## CaLa2Ir (space group R3m)
PET-OMat-S (machine-learned potential) results
enthalpy of formation: -0.4 eV atom⁻¹

## NaTaO3 (space group Cmmm)
SevenNet-l3i5 (machine-learned potential) results
enthalpy of formation: -2.6 eV atom⁻¹
experiment: NaTaO3 (orthorhombic perovskite, Pnma): formation enthalpy -1378 kJ/mol (powder, 298 K, oxide melt solution calorimetry with thermochemical cycle)

## InScCs2Te4 (space group C2)
DFT-r2SCAN results
enthalpy of formation: -1.2 eV atom⁻¹

## PtMoHf2 (space group P4/mmm)
DFT-HSE06 results
enthalpy of formation: -0.7 eV atom⁻¹

## CuAuZr2 (space group P4/mmm)
AM05 results
enthalpy of formation: -0.3 eV atom⁻¹

## AgK4Cl5 (space group R-3m)
DFT (LDA) results
enthalpy of formation: -1.8 eV atom⁻¹

## LiSO3F (space group C2/m)
HSE06+D3(BJ) results
enthalpy of formation: -1.9 eV atom⁻¹

## Ir3CoW2 (space group R-3m)
DFT (LDA) results
remark: not the ground state; doubtful: it includes the strain energy of another functional's geometry
enthalpy of formation: 0.1 eV atom⁻¹

## MgHgZn3S5 (space group R3m)
DFT-HSE06 results
enthalpy of formation: -0.9 eV atom⁻¹

## InZnTi4O2 (space group P-6m2)
DFT-PBEsol results
enthalpy of formation: -1.4 eV atom⁻¹

## NiZr2Si (space group P2_1/m)
N12 results
enthalpy of formation: -0.9 eV atom⁻¹

## CdHf2N (space group Cmcm)
optB88-vdW results
enthalpy of formation: -1.1 eV atom⁻¹